{"formula": "CrPbO4", "sg": "P21/c", "xc": "DFT (r2SCAN)", "calculated lowest direct bandgap [eV]": 2.11, "experimental value": "band gap = 2.3 eV"}
{"formula": "orthorhombic perovskite ScTbO3", "xc": "vdW-DF2", "a [angstrom]": 5.843, "length of lattice vector b [angstrom]": 8.097, "lattice constant c [angstrom]": 5.551, "experimental value": "a = 5.73, b = 7.916, c = 5.464 Å (orthorhombic perovskite, Pnma setting, powder X-ray diffraction, on the paper's own axes)"}
{"formula": "KYTe2O6", "sg": "Pnma", "case": "at the r²SCAN equilibrium geometry", "xc": "HSE06 with spin-orbit coupling", "calculated lowest direct bandgap [eV]": 4.23}
{"formula": "chalcopyrite-type ZnGeP2", "xc": "r2SCAN, Reuss's bound at 300 K", "bulk modulus B [GPa]": 82, "experimental value": "bulk modulus = 79 GPa (energy-dispersive x-ray diffraction in a diamond anvil cell)"}
{"formula": "AlB2-type CrB2", "sg": "P6/mmm", "xc": "PET-OMATPES (a learned potential that was trained on r2SCAN), at its own relaxed structure and not DFT's", "atomic volume [Å^3/atom]": 7.9, "experimental value": "volume = 7.82 Å³/atom (diffraction)"}
{"formula": "tetragonal Ni3P", "xc": "BLYP", "enthalpy of formation [eV/atom]": -0.30, "experimental value": "formation enthalpy = -50.2 kcal/mol (298 K)"}
{"formula": "B2 NiTi", "xc": "DFT-PBE", "enthalpy of formation [eV/atom]": -0.36, "experimental value": "formation enthalpy = -62.19 kJ/mol (solution calorimetry in liquid Al)"}
{"formula": "B1 LiH", "xc": "r2SCAN0", "high-frequency relative permittivity": 3.67, "experimental value": "electronic permittivity = 3.6 (table mostly at 300 K)"}
{"formula": "cubic SiAs2", "xc": "vdW-DF2", "atomic volume [Å^3/atom]": 21.7, "experimental value": "volume = 18.21 Å³/atom (diffraction)"}
{"formula": "jeppeite (Ti6K2O13)", "xc": "revPBE", "a [angstrom]": 15.985, "length of lattice vector b [angstrom]": 3.836, "lattice constant c [angstrom]": 9.304, "∠(a, c) [deg]": 100.70}
{"formula": "La5Ge3", "sg": "P63/mcm", "xc": "HSEsol", "a [angstrom]": 8.946, "lattice constant c [angstrom]": 6.870, "experimental value": "a = 8.96, c = 6.8 Å (hexagonal)"}
{"formula": "Cu2Sb", "sg": "P4/nmm", "xc": "vdW-DF2", "enthalpy of formation [eV/atom]": 0.13, "experimental value": "formation enthalpy = -12 kJ/mol (thermochemical compilation)"}
{"formula": "ZrGeTe4", "sg": "Cmc21", "case": "on the r2SCAN+rVV10 structure", "xc": "B3LYP", "remark": "it relaxed far from the starting structure", "calculated lowest direct bandgap [eV]": 1.32}
{"formula": "Ag2CrO4", "sg": "Pnma", "xc": "rev-vdW-DF2", "a [angstrom]": 10.009, "length of lattice vector b [angstrom]": 6.933, "lattice constant c [angstrom]": 5.568, "experimental value": "a = 10.063, b = 7.029, c = 5.54 Å (diffraction, on the paper's own axes)"}
{"formula": "Fe5Tb3O12", "sg": "Ia-3d", "xc": "BLYP", "bulk modulus B [GPa]": 138}
{"formula": "CaTi2O4-type Cr2MgO4", "xc": "AM05", "G_iso [GPa]": 101, "polycrystalline Young's modulus E [GPa]": 259, "ν (polycrystalline)": 0.278, "elastic stiffness constant C11 [GPa]": 341, "elastic stiffness constant C12 [GPa]": 119, "elastic stiffness constant C13 [GPa]": 76.0}